First-principles data

BaSrCa2O2Te2 [P3m1], +1.2% biaxial strain in the (0001) plane by DFT (r2SCAN) => static dielectric constant 13.1
MoNi5 [Cmmm] by MACE-MPA-0 (machine-learned potential) (remark: without LO-TO splitting) => highest zone-center phonon frequency 232 cm⁻¹
rock-salt SrO [Fm-3m] by PBEsol+D3(BJ) (remark: without LO-TO splitting) => highest zone-center phonon frequency 226 cm⁻¹ [experiment: highest zone-centre phonon = 227 cm⁻¹ (infrared dielectric response)]
tetragonal CuGa3As2Te2 [P-4m2], +1% (110) biaxial strain, out-of-plane dimension fixed by HISS => theoretical smallest direct gap 1.182 eV, energy relative to the unstrained cell 2.234 meV/atom, mean in-plane stress, positive in tension 1.426 GPa
monoclinic Cd2Sn3O8 [C2/m], pressurized to 4.5 GPa by DFT (r2SCAN) => lattice constant a 10.84 Å, lattice constant b 6.268 Å, lattice constant c 5.313 Å, density 6.918 g/cm³, mean distance to the nearest neighbour 2.070 Å, shortest distance from Cd to its first shell of neighbours 2.197 Å
orthorhombic Co4RuWSi4 [Cmmm] by r2SCAN+rVV10 (remark: doubtful: the cell and its end members may not have kept one structure) => energy of mixing from Co2WSi2 and Co2RuSi2 in the I4/mmm structure 15.31 meV/atom
orthorhombic KNa2P [Pmmn], biaxial ε_∥ = +0.75%, (001) plane by hybrid DFT (HSE06) => lowest optical phonon at the zone centre (negative if imaginary) 51.71 cm⁻¹
rhombohedral ZnCd3Te3Se [R3m] by HLE17 => mean electron effective mass 0.12 electron masses
rhombohedral Ga2Al5P4Bi3 [R3m] by PET-OMat-S (machine-learned potential) => formation energy -0.17 eV per atom
cubic Ba2SnNbO6 [Fm-3m], lattice parameters set to Ba2SnBiO6 values by vdW-DF-cx => density of states within about 0.2 eV of the Fermi level 0.189 states/eV per atom
hexagonal Zr3In [P63/mmc] by PET-OMAD-S (machine-learned potential) => lowest optical phonon at the zone centre (negative if imaginary) 85.27 cm⁻¹
hexagonal Rh [P63/mmc], biaxial ε_∥ = +2%, (0001) plane by DFT (PBEsol) => volume 13.9 Å³ per atom [experiment: unstrained Rh (Fm-3m): volume = 13.75 Å³/atom (diffraction)]
tetragonal Cu4TiSe4 [I-42m] by DFT (PBEsol) (remark: doubtful) => mean lattice thermal conductivity at 300 K 3.857 W/(m K), lattice thermal conductivity along the c axis at 300 K 3.414 W/(m K), mean lattice thermal conductivity at 300 K with a single isotope of each element 3.878 W/(m K)
tetragonal Zr2Pd [I4/mmm], lattice parameters set to Ti2Pd values by DFT (PBEsol) => mean distance to the nearest neighbour 2.676 Å, mean distance from the Zr site to its 14 nearest neighbours 2.912 Å
NbW2Mo9 [Immm], +1.5% biaxial strain in the (010) plane by DFT (r2SCAN) => longest distance from W to its first shell of neighbours 2.781 Å, strain normal to the (010) plane -1.316 %
tetragonal InZr2Ti [P4/mmm] by DFT (LDA) => volume 20.1 Å³ per atom